We ran r²SCAN+U on VZrO₄ (I4₁/a, No. 88) and found that its net magnetic moment μ is 0.17 μB per atom. We ran r²SCAN+rVV10 on Fr2SnI6 (Fm-3m) and found that its energy offset between the first and second valence bands is 0.00 eV. When BiPd₂Sr (R-3m, No. 166) is calculated with r²SCAN+rVV10, the absorptive part of the interband relative permittivity at 3 eV is 7.1 and the absorptive part of the interband relative permittivity at 5 eV is 5.5. When PuCoF₅ (C2/c, No. 15) is calculated with r²SCAN+U, the formation energy per atom is -3.32 eV/atom. Measurements on IrCeGe (Pnma) find a volume of 19.52 Å³/atom (diffraction). We ran r²SCAN on IrCeGe (Pnma, No. 62) and found that its average volume per atom is 19.7 Å^3/atom. When RhCoSe₄ (P2₁/c, No. 14) is calculated with r²SCAN, the D(E_F) is 0.24 per eV per atom. When PtPdNi₆ (P4/mmm, No. 123) is calculated with r²SCAN, the average volume per atom is 11.8 Å^3/atom. We ran r²SCAN on Al₁₂AgMg₁₆ (Cm, No. 8) and found that its compression modulus is 55 GPa.